How well do first-principles methods describe cubic CuSe2?

Debye temperature
- calculated, PET-OMAD-S (machine-learned potential): 236.2 K
- calculated, DFT (PBEsol): 272.5 K
- calculated, DFT (r2SCAN): 266 K
- lab: 250 K (calorimetric, low-temperature specific heat)

Lattice constant a
- calculated, DFT (PBEsol): 6.049 Å
- calculated, DFT-LDA: 5.987 Å
- calculated, DFT (PBE): 6.176 Å
- lab: 6.123 Å

Band gap
- calculated, DFT-LDA: 0.00 eV
- calculated, DFT (PBEsol): 0.00 eV
- calculated, r²SCAN+rVV10: 0.00 eV
- calculated, hybrid DFT (HSE06): 0.00 eV
- calculated, DFT (r2SCAN): 0.00 eV
- calculated, vdW-DF-cx: 0.00 eV
- calculated, DFT (PBE): 0.00 eV
- lab: 0 eV (a metal, no gap)